DFT results

SnS2 (space group I-42d), (110) surface, 10.9 Å film
functional: rVV10
calculated band gap: 1.42 eV
experiment: bulk SnS2 (P-3m1): band gap = 2.28 eV (single crystal, 300 K, indirect, XPS and IPES)

Mg₃PAs (space group Pm), magnesium-site silver (site 1 of 3), 1 out of 18
functional: PBEsol
lattice constant a: 4.150 Å
lattice constant b: 4.366 Å
lattice constant c: 6.233 Å
mean distance from the doped site to its 4 nearest neighbours: 2.686 Å
change in volume per atom: -0.679 %

NbMo₂(010) (space group Fmmm), film 11.3 angstroms in thickness
functional: SevenNet-0 (machine-learned potential)
surface energy: 2.27 J/m²

ordered Sn₀.₅Si₀.₅C (space group P6₃mc)
functional: PBE0
calculated widest gap near the Fermi level: 3.222 eV
calculated gap between filled and empty levels: 3.222 eV

LaTaO₄(010) (space group P2/c), film 11.3 angstroms in thickness
functional: HSE06@PBE
electron affinity: 1.89 eV

ordered GeS₀.₅Se₀.₅ (space group P2₁/m), sheet, 2 layers thick
functional: rVV10
cleavage energy: 0.56 J/m²

Ba2ZrSnO6 (space group P4/mmm)
functional: MACE-MPA-0+D3(BJ) (machine-learned potential)
volume: 14.8 Å³ per atom

Fe2SeTe (space group P-6m2), (11-20) surface, 6.0 Å film
functional: PBE
surface energy: 0.54 J/m²

TiAlO₃ (space group R3c)
functional: MACE-MPA-0 (machine-learned potential)
remark: without LO-TO splitting
highest zone-center phonon: 678 cm⁻¹

GeSb₂Se₂Te₂(101̄1) (space group R3̄m), film 7.1 angstroms in thickness
functional: r2SCAN
work function: 4.67 eV

ordered Sn₀.₂₅Si₀.₇₅ (space group Fmm2), tin-site gallium, Ga doping level: 25%
functional: PBEsol
calculated gap between filled and empty levels: 0.000 eV

MgO, (110) film, about 12 Å thick
functional: TPSS
ionization energy: 4.59 eV

TiIrO4 (space group Cmmm)
functional: PET-OMAD-S (machine-learned potential)
volume: 10.5 Å³ per atom

TaWSe4 (space group C2/m), sheet, 1 layer
functional: PBE+D3(BJ)
density of states within about 0.2 eV of the Fermi level: 0.572 states/eV per atom

TiWO₅(100) (space group Pmn2₁), film 3.8 angstroms in thickness
functional: r2SCAN
surface energy: 0.55 J/m²

Ti₂IrNiSi₂(100) (space group Pmn2₁), film 7.4 angstroms in thickness
functional: LDA
work function: 4.74 eV

CdTe (space group P3m1), cadmium-site magnesium, 1 out of 18
functional: PBEsol
lattice constant a: 4.584 Å
lattice constant c: 7.514 Å
mean distance from the doped site to its 4 nearest neighbours: 2.789 Å
change in volume per atom: -0.132 %

rutile VO2 (space group P42/mnm), (001) surface, 5.6 Å film
functional: PBE
work function: 4.94 eV
experiment: VO2 (P21/c): work function = 4.81 eV

Hf₂SiAs₃ (space group P4̄m2), arsenic-site lead (8-fold site), 1 out of 12
functional: r2SCAN
substitution energy: 2.28 eV

zinc blende InSb(110), film 11.7 angstroms in thickness
functional: PBE
electron affinity: 4.03 eV
experiment: electron affinity = 4.59 eV (single crystal, (110) face, photoelectric threshold minus gap)

ordered BaHf₀.₅Zr₀.₅O₃ (space group Fm3̄m), zirconium-site vanadium, V doping level: 14.3%
functional: PBE
remark: doubtful: the cell's symmetry or starting geometry may have kept it from a lower structure
mean distance from the doped site to its 6 nearest neighbours: 2.009 Å

wurtzite AlSb
functional: PET-MAD-S 1.6 (machine-learned potential)
volume: 29.5 Å³ per atom
experiment: AlSb (F-43m): volume = 28.86 Å³/atom (diffraction)

2H-WTe₂, sheet, 2 layers thick
functional: HSE06@PBE
electron affinity: 3.34 eV

Zn₄ZrSb₂As₂ (space group P4/mmm), zirconium-site bismuth, 1 out of 4
functional: r2SCAN+rVV10
density of states within about 0.4 eV of the Fermi level: 0.228 states/eV per atom

BiSb₃Se₂Te₄ (space group Pm)
functional: PBE
volume: 33.6 Å³ per atom

Fe₂S₃(0001) (space group R3̄c), film 9.1 angstroms in thickness
functional: PBEsol
remark: doubtful
density of states within about 0.2 eV of the Fermi level: 1.173 states/eV per atom

MgPb(100) (space group Pmma), film 13.3 angstroms in thickness
functional: LDA
remark: doubtful: it includes the strain energy of another functional's geometry
surface energy: 0.56 J/m²

CdSe, (110) film, ca. 8 Å thick, outermost selenium exchanged for tellurium
functional: PBE+SOC
remark: doubtful
density of states within about 0.2 eV of the Fermi level: 0.251 states/eV per atom

CoPt₂Al₂(010) (space group Imm2), film 5.6 angstroms in thickness
functional: EAM (force field)
surface energy: 1.76 J/m²

CaZn2Sb2, (10-11) film, about 14 Å thick
functional: PBE
electron affinity: 3.61 eV

AuCuSb₂(101̄0) (space group P3̄m1), film 14.9 angstroms in thickness
functional: PBE+D3(BJ)
density of states within about 0.2 eV of the Fermi level: 0.346 states/eV per atom

PdAuSn₂(101̄0) (space group P3̄m1), film 7.3 angstroms in thickness
functional: r2SCAN
remark: doubtful: it includes the strain energy of another functional's geometry
surface energy: 0.78 J/m²